r²SCAN predicts that trigonal Co6PtGe4 (P3m1, #156) has an average DOS within approximately ±0.4 eV of the Fermi level of 0.659 states/eV per atom, a spin polarization near the Fermi level of -39.74 % and a max. atomic spin moment m_s of 1.917 μB. PBEsol+DMFT gives cubic Ni7Sb (Fm-3m, #225) a maximum long-time d-shell magnetic moment in the paramagnetic phase of 0.323 μB, a largest unscreened (instantaneous) d-shell local moment of 1.044 μB and an effective mass enhancement of 2.007. GGA-PBEsol gives rhombohedral Na3LuCl6 (R-3, #148) a softest optical mode frequency at q = 0 (negative if unstable) of 73.25 cm⁻¹, an average ε_∞ of 2.705, a polarization-averaged long-wavelength refractive index of 1.645 and a n_e − n_o of 0.040. HSE06+D3(BJ) gives monoclinic C12H9NOS2 (P2_1/c, #14) (remark: doubtful: the cell isn't fully relaxed) a volume per atom of 10.8 Å^3/atom. Measurements on C12H9NOS2 (P21/c) find a volume of 11.04 Å³/atom (100 K, diffraction). GGA-PBEsol predicts that monoclinic V4Pd4AgAu3 (C2, #5) (+1% biaxial strain in the (001) plane) (remark: doubtful) has a computed energy gap of 0.00 eV. GAM gives hexagonal Ni5Cu (P-6m2, #187) an average DOS within approximately ±0.2 eV of the Fermi level of 1.728 states/eV per atom, a spin polarization near the Fermi level of -82.17 % and a max. atomic spin moment m_s of 0.715 μB. r2SCAN+D3(BJ) predicts that tetragonal Au2AlBSe4 (I-4, #82) (on the lattice of Ag2AlBSe4) has a reciprocal of the direction-averaged inverse hole effective mass of 0.687 m0. HSE06 gives trigonal BaKNiF6 (P312, #149) a net spin moment of 0.11 μB per atom. LDA predicts that hexagonal Mn4SnSb3 (P-6m2, #187) (spins 120° spiral) (remark: doubtful) has a ΔE vs. the calculation with initially parallel spins of 34.83 meV per Mn atom. r²SCAN gives tetragonal FeCoNi2 (I4/mmm, #139) (+2.4% biaxial strain in the (001) plane) a unit-cell edge length a of 3.565 Å, a lattice constant c of 6.996 Å, a theoretical density of 8.673 g cm⁻³, a mean nearest-neighbour distance of 2.497 Å, a min. Ni–1NN distance of 2.497 Å and a maximum distance from Ni to its first-shell neighbors of 2.521 Å. SevenNet-l3i5+D3(BJ) (machine-learned potential) predicts that orthorhombic mercuric bromide (HgBr2) (Cmc2_1, #36) has a volume per atom of 31.8 Å^3/atom. When it is measured, the volume is 32.73 Å³/atom (diffraction). GGA-PBEsol predicts that SiO2 (P6222) has a computed energy gap of 5.52 eV. Experiment gives SiO2 (amorphous, fused silica) a band gap of 8.9 eV. PET-OMAD-S (machine-learned potential) gives monoclinic NbZr5N5 (C2/m, #12) a softest optical mode frequency at q = 0 (negative if unstable) of 123.1 cm⁻¹. MACE-MPA-0 (machine-learned potential) gives tetragonal RbMg4PAs2 (P4/mmm, #123) a softest optical mode frequency at q = 0 (negative if unstable) of 26.92 cm⁻¹. r2SCAN+D3(BJ) predicts that orthorhombic C4H11NO2Se (Pmn2_1, #31) has a volume per atom of 8.7 Å^3/atom. HSE06 predicts that HfSn2SiO8 (Pmmm) has a ΔH_f of -2.32 eV atom⁻¹. SevenNet-l3i5 (machine-learned potential) gives rhombohedral AgYIn2I6 (R3, #146) a softest optical mode frequency at q = 0 (negative if unstable) of 23.07 cm⁻¹. r²SCAN gives cubic LaAuO3 (Pm-3m, #221) a ΔH_f of -1.61 eV atom⁻¹. PET-OMat-S (machine-learned potential) gives orthorhombic Hf2TiMoN2 (Amm2, #38) a volume per atom of 13.9 Å^3/atom. rev-vdW-DF2 gives monoclinic TiVPtS6 (Cm, #8) (-3% biaxial strain in the (010) plane) a volume per atom of 17.5 Å^3/atom. OFR2 gives V2Pt3 (Immm) (-3% biaxial strain in the (100) plane) an average DOS within approximately ±0.2 eV of the Fermi level of 0.849 states/eV per atom. SCAN+rVV10 gives trigonal BaPb2Te3 (P-3m1, #164) a computed energy gap of 1.42 eV. BEEF-vdW gives Mn2FeAl3 (P4/mmm) a net spin moment of 0.00 μB per atom. GGA-PBEsol predicts that rhombohedral Cu2NiSn (R3m, #160) (at 10 GPa) has a volume per atom of 12.6 Å^3/atom. Measurements on Cu2NiSn (Fm-3m) at ambient pressure find a volume of 13.26 Å³/atom (diffraction). GGA-PBEsol gives CoRhAl6 (R3m) a net spin moment of 0.17 μB per atom. r²SCAN gives triclinic RuCo3NiAg3 (P1, #1) (P1 order with 53% unlike pairs) an average DOS within approximately ±0.4 eV of the Fermi level of 0.787 states/eV per atom, a spin polarization near the Fermi level of -57.08 % and a max. atomic spin moment m_s of 2.076 μB. GGA-PBEsol predicts that orthorhombic Ag4InSn2Sb (Pmm2, #25) has a theoretical density of 8.792 g cm⁻³, a mean nearest-neighbour distance of 2.827 Å, a unit-cell edge length a of 3.717 Å, a lattice parameter b of 4.405 Å, a lattice constant c of 10.45 Å and an average distance from the Ag site to its 9 nearest neighbors of 2.924 Å. MACE-MPA-0 (machine-learned potential) gives InAl3SbAs3 (Pmm2) a softest optical mode frequency at q = 0 (negative if unstable) of 56.70 cm⁻¹. MACE-MPA-0 (machine-learned potential) predicts that hexagonal Co12PdRu3 (P-6m2, #187) (remark: without LO-TO splitting) has a highest optical phonon frequency at Γ of 270 cm⁻¹. GGA-PBEsol gives MgLa2Zn3Al4 (P-4m2) a ΔH_f of -0.38 eV atom⁻¹. GGA-PBEsol gives tetragonal WCoNi2Al4 (P4/mmm, #123) a computed energy gap of 0.00 eV. GGA-PBEsol predicts that Sn6GeSi5 (P3m1) has a volume per atom of 27.0 Å^3/atom.